{"compound": "YZr₂Sn", "space_group": "Cmcm, no. 63", "method": "r²SCAN", "volumetric mass density [g cm⁻³]": 6.29, "formation energy ΔEcp relative to the most competing phases [meV atom⁻¹]": -12, "atomisation energy per atom [eV atom⁻¹]": 5.23, "DOS at EF [per eV per atom]": 0.48}
{"compound": "MgCdSi₂P₄", "space_group": "I4̄, no. 82", "system": "Sb on the Si site", "method": "r2SCAN, against HSE06's band edges", "EC − ED [eV]": 0.24, "deepest defect level measured from the nearest band edge [eV]": 0.24, "classical capture barrier [eV]": 2.11}
{"compound": "Nb₂Co₃Ga", "space_group": "P6₃/mmc, no. 194", "system": "(112̄2) surface plane", "method": "r²SCAN", "γ_surf [J/m2]": 2.51}
{"compound": "Cu₂SiSe₃", "space_group": "Imm2, no. 44", "method": "r²SCAN", "formation energy from the elements [eV atom⁻¹]": -0.34}
{"compound": "Sb2SiO5", "space_group": "Cmc21", "method": "HSE06", "V/N [A^3/atom]": 13.9}
{"compound": "Ba5Ge2N6", "space_group": "P212121", "method": "r²SCAN", "modulus of elasticity in shear [GPa]": 23, "modulus of elasticity in tension [GPa]": 62}
{"compound": "InAlO₃", "space_group": "P6₃/mmc, no. 194", "system": "gap: HSE06, wavelength: 589, thickness: 500", "method": "r²SCAN", "computed EP at the smallest direct gap [eV]": 3.07}
{"compound": "β-AgGaO₂", "system": "(3 2 0) surface plane", "method": "r²SCAN", "remark": "may be polar", "γ_surf [J/m2]": 1.02}
{"compound": "Ti₂Ge", "space_group": "P6₃/mmc, no. 194", "system": "(213̄0) surface plane", "method": "r²SCAN", "γ_surf [J/m2]": 1.89}
{"compound": "LiBa₄Bi₃O₁₁", "space_group": "Amm2, no. 38", "method": "r²SCAN", "formation energy from the elements [eV atom⁻¹]": -2.01}
{"compound": "AcRh₃Sn₂", "space_group": "P6/mmm, no. 191", "method": "r²SCAN", "V/N [A^3/atom]": 20.6}
{"compound": "BaAu2Zn2", "space_group": "P4/nmm", "method": "r2SCAN+rVV10", "formation energy from the elements [eV atom⁻¹]": -0.52}
{"compound": "HgGeS", "space_group": "P21/m", "method": "r2SCAN+rVV10", "V/N [A^3/atom]": 24.2}
{"compound": "chalcopyrite MgSiAs₂", "space_group": "I4̄2d, no. 122", "method": "HSE06+D3", "computed direct band gap [eV]": 1.68, "volumetric mass density [g cm⁻³]": 3.74, "formation energy ΔEcp relative to the most competing phases [meV atom⁻¹]": -5, "measured": "band gap = 1.83 eV"}
{"compound": "CaB2C6", "space_group": "Fmm2", "method": "a search for surface states (r2SCAN)", "remark": "may differ on a face or cut of like energy", "computed energy range of the band gap covered by surface states [eV]": 0.74}
{"compound": "Heusler Cu₂TiIn", "system": "(1 1 1) surface plane", "method": "r²SCAN", "γ_surf [J/m2]": 1.65}
{"compound": "Fe₃₁Ge", "space_group": "Fm3̄m, no. 225", "method": "r²SCAN", "volumetric mass density [g cm⁻³]": 7.96, "formation energy ΔEcp relative to the most competing phases [meV atom⁻¹]": 1, "atomisation energy per atom [eV atom⁻¹]": 4.66, "DOS at EF [per eV per atom]": 0.70}
{"compound": "Zn₃Te₂Se", "space_group": "Cc, no. 9", "system": "(0 1 0) surface plane", "method": "RPBE", "remark": "relaxed again to a volume 9% larger than its try's", "RPBE-calculated hydrogen adsorption energy ΔE_H* [eV]": 1.64}
{"compound": "double perovskite La₂MnTiO₆", "method": "r²SCAN", "bulk modulus B0 [GPa]": 160}
{"compound": "FeCo₄Ga", "space_group": "C2/m, no. 12", "system": "(3 1 0) surface plane", "method": "r²SCAN", "vacuum work function [eV]": 4.77}
{"compound": "ScAlCO", "space_group": "P63mc", "system": "(10-10) surface", "method": "r2SCAN+rVV10", "γ_surf [J/m2]": 1.82}
{"compound": "Zr₂CdN", "space_group": "P6₃/mmc, no. 194", "method": "r²SCAN", "magnetic moment per atom [μB per atom]": 0.00}
{"compound": "SrGaSnH", "space_group": "P3m1, no. 156", "method": "r2SCAN+rVV10", "magnetic moment per atom [μB per atom]": 0.00}
{"compound": "Zn2TeS", "space_group": "I-42d", "system": "(110) surface", "method": "r²SCAN", "remark": "on (110), next to S and Zn", "energy barrier for dissociating gaseous H₂ on the surface (r²SCAN) [eV]": 1.099, "H₂ dissociation TS energy (r2SCAN) [eV]": 1.10, "final-state energy for H₂ dissociation onto adjacent sites (r2SCAN) [eV]": 0.83}
{"compound": "YPd₂In", "space_group": "Fm3̄m, no. 225", "method": "PBEsol", "modulus of elasticity in shear [GPa]": 36, "modulus of elasticity in tension [GPa]": 99}
{"compound": "Ta₅Te₂", "space_group": "I4/mmm, no. 139", "method": "rev-vdW-DF2", "V/N [A^3/atom]": 21.1}
{"compound": "CeIr₃B₂", "space_group": "P6/mmm, no. 191", "system": "(101̄1) surface plane", "method": "r²SCAN", "vacuum work function [eV]": 3.78}
{"compound": "TaCo₂B₂", "space_group": "C2/m, no. 12", "method": "r²SCAN", "V/N [A^3/atom]": 9.7}
{"compound": "LiCr2B6", "space_group": "P6/mmm", "method": "r²SCAN", "volumetric mass density [g cm⁻³]": 3.94, "formation energy ΔEcp relative to the most competing phases [meV atom⁻¹]": 57, "atomisation energy per atom [eV atom⁻¹]": 5.38, "DOS at EF [per eV per atom]": 0.18}
{"compound": "pseudobrookite MgTi₂O₅", "method": "a fit to the RPA's screening (on r2SCAN's bands)", "range-separation parameter of the model dielectric function [Å⁻¹]": 1.37}
{"compound": "K2MoF5", "space_group": "Pnma", "method": "r2SCAN+rVV10", "modulus of elasticity in shear [GPa]": 18, "modulus of elasticity in tension [GPa]": 45}
{"compound": "Ag₁₆Cu₈AuP₇Se₃₂", "space_group": "P1, no. 1", "method": "r²SCAN", "volumetric mass density [g cm⁻³]": 5.85, "formation energy ΔEcp relative to the most competing phases [meV atom⁻¹]": 34, "atomisation energy per atom [eV atom⁻¹]": 3.04}